Calculated properties

r²SCAN gives K2MnF6 (Fm-3m) an atomic volume of 14.9 Å3/atom.
GGA-PBE predicts that Y2MnRh3 (R-3m) has an atomic volume of 17.8 Å3/atom.
HSE predicts that Cs3Hg2Cl7 (Pmm2) has an atomic volume of 33.6 Å3/atom.
r²SCAN predicts that MoMn4B5 (P-1) has an atomic volume of 8.9 Å3/atom.
r²SCAN predicts that Li3In2AlSn3 (P3m1) has an atomic volume of 24.1 Å3/atom.
r²SCAN predicts that iron vanadate-II has an atomic volume of 11.8 Å3/atom. When FeVO4 (Cmcm) is measured, the volume is 11.86 Å³/atom (diffraction).
r2SCAN+U predicts that Ag3Co2F7 (P1) has an atomic volume of 13.4 Å3/atom.
r²SCAN gives calcium borohydride (Ca(BH4)2) (Cm) an atomic volume of 9.9 Å3/atom.
r²SCAN gives CdCO3 (R32) an atomic volume of 11.7 Å3/atom. When CdCO3 (R-3c) is measured, the volume is 11.39 Å³/atom (diffraction).
r²SCAN gives Mn4FeAl3 (I4/mmm) an atomic volume of 13.1 Å3/atom.
GGA-PBE predicts that OsAlSi (P213) (spin-paired calculation) has an atomic volume of 16.6 Å3/atom.
r²SCAN predicts that K2TlSb (P63/mmc) has an atomic volume of 38.5 Å3/atom.
r²SCAN predicts that LuNi4C (P6/mmm) has an atomic volume of 11.7 Å3/atom.
r²SCAN predicts that Ba4CaGaBi2 (I4/mcm) (spin-paired calculation) has an atomic volume of 40.3 Å3/atom.
GGA-PBE gives potassium tetraselenoantimonate (K3SbSe4) (Cmc21) an atomic volume of 34.2 Å3/atom. Measurements on K3SbSe4 (R3c) find a volume of 31.74 Å³/atom (diffraction).
r2SCAN+rVV10 gives terbium tritelluride (TbTe3) (Cmcm) an atomic volume of 30.1 Å3/atom.
r2SCAN+rVV10 gives BaMgHgP2 (P3m1) an atomic volume of 24.9 Å3/atom.
r2SCAN+U gives Co3(HPO4)(PO4)(OH)2 (P1) an atomic volume of 9.9 Å3/atom.
GGA-PBE gives Pd2AuHg (Fm-3m) an atomic volume of 17.3 Å3/atom.
r2SCAN+U predicts that CrICl2 (C2/m) has an atomic volume of 28.1 Å3/atom.
r²SCAN gives LaCuBiSb (P4/nmm) an atomic volume of 26.1 Å3/atom.
GGA-PBE gives La3AlC (Pm-3m) an atomic volume of 28.2 Å3/atom.
GGA-PBE predicts that NbAu2 (P6/mmm) has an atomic volume of 17.5 Å3/atom. Experimentally, NbAu2 (P6/mmm) has a volume of 16.69 Å³/atom (diffraction).
GGA-PBE predicts that CaFe4B4 (P42/n) has an atomic volume of 10.4 Å3/atom.
r²SCAN predicts that Mo3SI4 (C2/m) (spin-paired calculation) has an atomic volume of 35.2 Å3/atom.
r²SCAN gives Ca2MnFeSn2 (P4/nmm) an atomic volume of 24.5 Å3/atom.
r²SCAN gives Th2Sn (I4/mcm) an atomic volume of 31.3 Å3/atom.
r2SCAN+rVV10 predicts that Hf2PS2 (P63/mmc) has an atomic volume of 20.8 Å3/atom.
r²SCAN gives MnCoB2 (P21/m) an atomic volume of 8.0 Å3/atom.
r2SCAN+U+rVV10 gives RbYCo2O5 (P4/mmm) an atomic volume of 12.3 Å3/atom.
r²SCAN gives Ho3Ag4Sb4 (P-43m) an atomic volume of 25.6 Å3/atom.
r²SCAN predicts that VNiP (P4/nmm) has an atomic volume of 11.6 Å3/atom.